[HSE06+D3] AlAsSe (space group P21/m): average volume per atom = 26.9 Å³/atom
[LDA] MnPtNiGa (space group F-43m), at 4 GPa: net magnetic moment μ = 0.98 Bohr magnetons per atom
[SCAN] WSn3S4Se4 (space group R3m): calculated bandgap energy = 0.00 eV
[vdW-DF2] AgBi2 (space group P-3m1): average DOS within approximately ±0.2 eV of the Fermi level = 0.562 states/eV per atom, average electron speed at the Fermi level = 7.316 10⁵ m/s
[r²SCAN-L] NiZrGeAs (space group P4/nmm): average DOS within approximately ±0.2 eV of the Fermi level = 0.673 states/eV per atom, spin polarization near EF = -38.76 %, largest local magnetic moment (spin contribution) = 0.206 μB
[PET-MAD-S 1.6 (machine-learned potential)] CdSc4Sb4Se (space group R3m): G_VRH = 7.80 GPa, E_Hill = 22.17 GPa, c11 = 57.87 GPa, c12 = 39.03 GPa, c13 = 40.14 GPa, c33 = 66.65 GPa
[MN12-SX] Al2SeSCl2 (space group Pm), +1.2% uniaxial strain along [010]: conduction-band effective mass = 0.41 mₑ
[r2SCAN] TiPt2CoGe2 (space group P-6m2), at 6 GPa: calculated bandgap energy = 0.00 eV
[LAK] ordered Mg0.5Zn0.5MoP2 (space group P-3m1): average DOS within approximately ±0.2 eV of the Fermi level = 0.120 states/eV per atom
[PBEsol] TaNbNi2Si2 (space group Pmn21), at 16 GPa: average volume per atom = 12.4 Å³/atom
[PBEsol+U] ErOF (space group Cmme): net magnetic moment μ = 0.00 Bohr magnetons per atom
[PBEsol] Cd2OTe (space group I-42d): calculated bandgap energy = 0.00 eV
[HSE06] In4AlN3Sb2 (space group Imm2): average volume per atom = 20.9 Å³/atom
[PBEsol] NiAu3In (space group I4mm), -1% biaxial strain in the (100) plane: average DOS within approximately ±0.2 eV of the Fermi level = 0.522 states/eV per atom, strain energy per atom = -0.185 meV per atom, ⟨σ∥⟩ (tension positive) = 0.096 GPa
[PBEsol] ZrIr2SiGe (space group I4mm), -1.5% uniaxial strain along [001]: average DOS within approximately ±0.4 eV of the Fermi level = 0.361 states/eV per atom, strain energy per atom = 3.319 meV per atom, longitudinal stress in uniaxial tension (+) or compression (−) = -4.394 GPa
[EV93] Ga4NP3 (space group P3m1), -1% uniaxial strain along [1-100]: calculated bandgap energy = 0.00 eV
[HSE06] Au2In2Sb (space group P3m1), at 2 GPa: average DOS within approximately ±0.2 eV of the Fermi level = 0.322 states/eV per atom
[SevenNet-0 (machine-learned potential)] K2CuAuCl6 (space group I4/mmm), +1.5% biaxial strain in the (001) plane, other dimensions held: strain energy per atom = 0.787 meV per atom, ⟨σ∥⟩ (tension positive) = 0.263 GPa
[HSE06] MgCuP (space group P4/nmm): Debye characteristic temperature from elastic data = 453.4 K
[PBEsol] ordered NaNbSe1.5S0.5 (space group P3m1): Debye characteristic temperature from elastic data = 355.8 K
[PBEsol] Cd2AlNS2 (space group Cmc21), on the lattice of Zn2AlNS2: orientationally averaged effective hole mass (harmonic average) = 0.578 mₑ
[LDA+U] NbNO2F6 (space group C2/m): calculated minimum vertical band gap = 3.404 eV
[rMS-RPBEl] TiTa2Mo (space group P4/mmm): average DOS within approximately ±0.4 eV of the Fermi level = 1.268 states/eV per atom
[SCAN+rVV10] SrPbSSe (space group R3m): orientationally averaged effective hole mass (harmonic average) = 0.372 mₑ
[HSE06] MgCoIr2B (space group P4/mmm): average volume per atom = 12.6 Å³/atom
[MGGAC] SiC (space group P3m1), +1% biaxial strain in the (11-20) plane: orientationally averaged effective hole mass (harmonic average) = 0.622 mₑ; vs observed: unstrained SiC (α, P63mc): hole mass = 1 m_e (weighted average)
[r²SCAN+D3(BJ)] C6H16Cu2N2O12 (space group P-1): lowest q = 0 optical phonon frequency ν_opt (minus sign if imaginary) = 45.84 cm⁻¹
[PBEsol] SrNi2Ga5 (space group Immm): Debye characteristic temperature from elastic data = 349.3 K
[SCAN] Zn2Sr (space group Fd-3m): average DOS within approximately ±0.2 eV of the Fermi level = 0.624 states/eV per atom
[PET-OMat-S (machine-learned potential)] MnCo2Ga3 (space group P4/mmm): G_VRH = 65.91 GPa, E_Hill = 171.4 GPa, c11 = 238.5 GPa, c12 = 82.64 GPa, c13 = 120.5 GPa, c33 = 168.4 GPa
[PET-OMat-S (machine-learned potential)] anatase (TiO2), -2% biaxial strain in the (001) plane: average volume per atom = 11.6 Å³/atom; vs observed: unstrained TiO2 (I41/amd): volume = 11.36 Å³/atom (diffraction)
[revM11] SiSe2 (space group P-3m1): calculated minimum vertical band gap = 6.357 eV